{"compound": "InIO3", "space_group": "P63", "method": "MACE-MPA-0 (machine-learned potential)", "remark": "without LO-TO splitting", "highest Γ-point phonon frequency [cm^-1]": 399}
{"compound": "wurtzite aluminum antimonide", "measured": "AlSb (F-43m): highest zone-centre phonon 319 cm⁻¹ (infrared reststrahlen reflectivity)", "method": "PBE+D3(BJ)", "remark": "without LO-TO splitting", "highest Γ-point phonon frequency [cm^-1]": 324}
{"compound": "HfSiO4", "space_group": "P-4m2", "measured": "HfSiO4 (I41/amd): highest zone-centre phonon 1018 cm⁻¹ (Raman spectroscopy)", "method": "MACE-MPA-0 (machine-learned potential)", "remark": "without LO-TO splitting", "highest Γ-point phonon frequency [cm^-1]": 756}
{"compound": "MoCrC2Te2", "space_group": "P2/m", "method": "PET-OMat-S (machine-learned potential)", "remark": "without LO-TO splitting", "highest Γ-point phonon frequency [cm^-1]": 694}
{"compound": "NaLaSn2O6", "space_group": "I-42m", "method": "SevenNet-0 (machine-learned potential)", "remark": "without LO-TO splitting", "highest Γ-point phonon frequency [cm^-1]": 728}
{"compound": "K2CaH2I2", "space_group": "P4/mmm, tetragonal", "method": "SevenNet-0+D3(BJ) (machine-learned potential)", "remark": "without LO-TO splitting", "highest Γ-point phonon frequency [cm^-1]": 1034}
{"compound": "strontium silver silicide SrAgSi3", "space_group": "I4mm, tetragonal", "method": "PET-MAD-S 1.6 (machine-learned potential)", "remark": "without LO-TO splitting", "highest Γ-point phonon frequency [cm^-1]": 350}
{"compound": "Na3Cl2F", "space_group": "I4/mmm, tetragonal", "method": "DFT (PBEsol)", "remark": "without LO-TO splitting", "highest Γ-point phonon frequency [cm^-1]": 285}
{"compound": "MoSi2-type Hf2Cu", "method": "DFT (PBE)", "remark": "doubtful: differences from other cells or methods may come from unequal k-meshes, smearings or other settings; without LO-TO splitting", "highest Γ-point phonon frequency [cm^-1]": 156}
{"compound": "Ga2AlPAs2", "space_group": "Imm2", "method": "PET-OMat-S (machine-learned potential)", "remark": "without LO-TO splitting", "highest Γ-point phonon frequency [cm^-1]": 400}
{"compound": "antifluorite rubidium sulfide", "space_group": "Fm-3m, cubic", "system": "under biaxial strain of -3% in the (001) plane", "method": "DFT-LDA", "remark": "without LO-TO splitting", "highest Γ-point phonon frequency [cm^-1]": 176}
{"compound": "zinc-blende boron phosphide", "system": "under biaxial strain of +0.75% in the (001) plane", "measured": "unstrained BP (zinc blende, F-43m): highest zone-centre phonon 794 cm⁻¹ (300 K, Raman scattering)", "method": "r2SCAN+D3(BJ)-ATM", "remark": "without LO-TO splitting", "highest Γ-point phonon frequency [cm^-1]": 817}
{"compound": "WZ aluminum arsenide", "system": "(10-10) biaxial strain, ε_∥ = +3.6%, ε_⊥ = 0", "measured": "unstrained AlAs (zinc blende, F-43m): highest zone-centre phonon 363 cm⁻¹ (Raman)", "method": "DFT (PBEsol)", "remark": "without LO-TO splitting", "highest Γ-point phonon frequency [cm^-1]": 332}
{"compound": "Ga4Al4N3As5", "space_group": "Pm, monoclinic", "method": "MACE-MPA-0 (machine-learned potential)", "remark": "without LO-TO splitting", "highest Γ-point phonon frequency [cm^-1]": 534}
{"compound": "SiSn", "space_group": "P63mc, hexagonal", "system": "under biaxial strain of +0.5% in the (0001) plane", "method": "CHGNet 0.3.0 (machine-learned potential)", "remark": "without LO-TO splitting", "highest Γ-point phonon frequency [cm^-1]": 312}
{"compound": "hunchunite (Au2Pb)", "system": "under biaxial strain of +1% in the (001) plane", "method": "DFT (PBEsol)", "remark": "without LO-TO splitting", "highest Γ-point phonon frequency [cm^-1]": 181}
{"compound": "1T-tantalum disulfide", "space_group": "P-3m1, trigonal", "system": "2 GPa", "measured": "TaS2 (2H, P63/mmc) at ambient pressure: highest zone-centre phonon 404 cm⁻¹ (single crystal, 300 K, Raman spectroscopy)", "method": "PBE+D3(BJ)", "remark": "without LO-TO splitting", "highest Γ-point phonon frequency [cm^-1]": 386}
{"compound": "strontium calcium fluoride SrCaF4", "space_group": "P4/mmm, tetragonal", "method": "DFT (PBEsol)", "remark": "without LO-TO splitting", "highest Γ-point phonon frequency [cm^-1]": 372}
{"compound": "scandium gallium nitride ScGaN2", "space_group": "R-3m, rhombohedral", "system": "under biaxial strain of -1% in the (0001) plane", "method": "DFT (PBEsol)", "remark": "without LO-TO splitting", "highest Γ-point phonon frequency [cm^-1]": 652}
{"compound": "palladium monosilicide", "space_group": "F-43m, cubic", "system": "12 GPa", "method": "r2SCAN meta-GGA", "remark": "without LO-TO splitting", "highest Γ-point phonon frequency [cm^-1]": 391}
{"compound": "Ge2SSe", "space_group": "Pmm2", "method": "DFT-LDA", "remark": "without LO-TO splitting", "highest Γ-point phonon frequency [cm^-1]": 207}
{"compound": "LiCSe2", "space_group": "P21/c, monoclinic", "method": "SevenNet-0 (machine-learned potential)", "remark": "doubtful: it relaxed to a cell whose proportions differ from the given one's by over 8%; without LO-TO splitting", "highest Γ-point phonon frequency [cm^-1]": 1378}
{"compound": "MgCd2PAs", "space_group": "P3m1, trigonal", "system": "+1.2% uniaxial strain parallel to [11-20]", "method": "MACE-MPA-0 (machine-learned potential)", "remark": "without LO-TO splitting", "highest Γ-point phonon frequency [cm^-1]": 202}
{"compound": "tantalum nickel silicide TaNiSi", "space_group": "F-43m, cubic", "method": "optB88-vdW", "remark": "without LO-TO splitting", "highest Γ-point phonon frequency [cm^-1]": 293}